Computed values

Calculations on Pb₄SnS₃Se₂ [Cm, No. 8] with PBEsol yield a volume of 26 Å³ per atom.

Calculations on HfZr3Al2 [P-3m1] with HSE06 yield a bulk modulus of 111 GPa.

Calculations on a nanosheet of Bi₂Se₂Te [R3m, No. 160] (1 layer) with TASK yield a hole mass (harmonic mean over directions) of 0.468 m_e.

Calculations on Au(Pt) (next to 2 Fe, 7 Pd and 3 Pt) in Fe₂Pt₅Pd₅ [C2/m, No. 12] (1 in 15) with r²SCAN yield a density of states within about 0.4 eV of the Fermi level of 0.765 states/eV per atom, a spin polarisation near the Fermi level of -19.90 %, a net spin moment of the cell of 30.21 μB and a largest spin moment on one atom of 3.566 μB.

Calculations on Te(I) in Cs₂CaCl₂I₂ [I4/mmm, No. 139] (1 in 10) with TM (remark: doubtful: it includes the strain energy of another functional's geometry) yield a substitution energy of 2.7 eV.

With HSE06, we obtain for a (11-20)-oriented MgTi₄InN₂ surface [P-6m2, No. 187] (7.6 Å film) a work function of 3.4 eV.

With HSE06, we obtain for Zn₅In₂TeSe₇ [Cm, No. 8] a calculated band gap of 1.4 eV.

With PET-MAD-S 1.6 (machine-learned potential), we obtain for a (10-10)-oriented delafossite silver aluminate surface [R-3m, No. 166] (4.2 Å film) a surface energy of 2.5 J/m².

Calculations on Zr2Ta2WC5 [C2/m] with PBEsol (remark: without LO-TO splitting) yield a highest zone-center phonon frequency of 656 cm⁻¹.

Calculations on In substituting for Ge in Hf2PdGe2 [P4/mbm] (1 in 12) with PET-OMat-S (machine-learned potential) yield a substitution energy of 1.3 eV.

With PET-MAD-S 1.6 (machine-learned potential), we obtain for PdAuSn₆Sb₂ [C2, No. 5] a shear modulus (Hill average) of 10.29 GPa, a Young's modulus (Hill average) of 28.95 GPa, a Poisson's ratio (Hill average) of 0.407, a longitudinal speed of sound in a polycrystal of 2.819 km/s, a transverse speed of sound in a polycrystal of 1.115 km/s and an elastic Debye temperature of 128.2 K.

Calculations on WPd₁₂Sn₃ [P4/mmm, No. 123] with BEEF-vdW yield a density of states within about 0.4 eV of the Fermi level of 0.520 states/eV per atom.

Calculations on a nanosheet of VSnS₄ [Pmn2₁, No. 31] (2 layers) with r²SCAN+D3(BJ) yield a net magnetic moment of 0.2 μB per atom.

With SevenNet-0+D3(BJ) (machine-learned potential), we obtain for Ti2TeSe6 [C2/m] a volume of 23 Å³ per atom.

Calculations on BaCoAuP [P4/nmm, No. 129] with BEEF-vdW yield a density of states within about 0.2 eV of the Fermi level of 0.635 states/eV per atom, a spin polarisation near the Fermi level of 18.59 % and a largest spin moment on one atom of 0.416 μB.

Calculations on neutral Oᵢ in NbTi₃O₈ [C2/m, No. 12] (36-atom cell) with r²SCAN yield a largest shift of a host atom of 1.060 Å.

Calculations on FeNiGe₄ [Cmmm, No. 65] with r²SCAN yield a volume of 17 Å³ per atom.

Calculations on N(C) in Mn₂FeGaC [P2/m, No. 10] (1 in 6) with r²SCAN yield a lattice constant a of 3.735 Å, a lattice constant b of 4.012 Å, a lattice constant c of 4.011 Å, a mean distance from the doped site to its 6 nearest neighbours of 1.964 Å and a change in volume per atom of 0.028 %.

Calculations on Pd₂BiO₄ [P-1, No. 2] with r²SCAN yield a density of states within about 0.4 eV of the Fermi level of 0.212 states/eV per atom.

Calculations on Ag(Pt) (next to 6 Pt and 6 Rh) in Rh₃Pt₅ [I4/mmm, No. 139] (1 in 20) with SOGGA11 yield a density of states within about 0.4 eV of the Fermi level of 1.562 states/eV per atom.

Calculations on Te substituting for P in YNiP2 [I-4m2] (1 in 18) with PBEsol yield a substitution energy of 1.1 eV.

With HISS+SOC, we obtain for a thin (110)-oriented layer of BeGeN₂ (about 7 Å thick (on the ordered crystal's own axes)) an ionization potential of 7.2 eV.

With PBEsol+SOC, we obtain for Cu(Cd) in ordered Mg₀.₅Cd₀.₂₅Zn₀.₂₅O [I-42m, No. 121] (1 in 8) a net spin moment of the cell of 0.968 μB, a largest spin moment on one atom of 0.547 μB and a largest orbital moment on one atom, in size of 0.460 μB.

With r²SCAN+rVV10, we obtain for La2ZnTiO6 [P21/c] a calculated band gap of 3.3 eV. In experiments on La2ZnTiO6 (P21/c), the band gap is 3.9 eV (powder, diffuse reflectance).

Calculations on VAl₂Fe [Fmmm, No. 69] with r²SCAN yield a density of 4.872 g/cm³, a mean distance to the nearest neighbour of 2.674 Å, a mean distance from Al to its 12 nearest neighbours of 2.686 Å and a mean distance from Fe to its 12 nearest neighbours of 2.686 Å.

Calculations on the (100) face of Bi₂Se₃ (bismuth selenide) [P2₁/m, No. 11] (14.4 Å film) with HSE06 yield a surface energy of 0.1 J/m².

With r²SCAN, we obtain for RhPt₁₂In₃ [P4/mmm, No. 123] a lattice constant a of 3.999 Å and a lattice constant c of 15.93 Å.

Calculations on a (10-10)-oriented MgY₃N surface [R-3c, No. 167] (5.9 Å film) with PBEsol yield a density of states within about 0.2 eV of the Fermi level of 1.036 states/eV per atom.

With PET-MAD-S 1.6+D3(BJ) (machine-learned potential), we obtain for ordered In₀.₆Al₀.₄As₀.₆Sb₀.₄ [Imm2, No. 44] a shear modulus (Hill average) of 26.68 GPa, a Young's modulus (Hill average) of 69.10 GPa, a Poisson's ratio (Hill average) of 0.295, a Vickers hardness (empirical estimate) of 4.028 GPa, a longitudinal speed of sound in a polycrystal of 4.239 km/s and a transverse speed of sound in a polycrystal of 2.286 km/s.

Calculations on a (100)-oriented AuCuZn₂ surface [Pmmn, No. 59] (4.4 Å film) with r²SCAN yield a mean distance to the nearest neighbour of 2.659 Å, a distance between the film's outermost nuclei of 2.437 Å and a shortest distance between two atoms of 2.647 Å.

With r²SCAN, we obtain for ZrCuGe₂ [P4/nmm, No. 129] a lattice constant a of 3.785 Å and a lattice constant c of 9.212 Å.

With LDA+U+SOC, we obtain for Cm₃CdO₄ [Pm-3m, No. 221] (remark: not the ground state) a largest spin moment on one atom of 6.441 μB and a largest orbital moment on one atom, in size of 0.110 μB.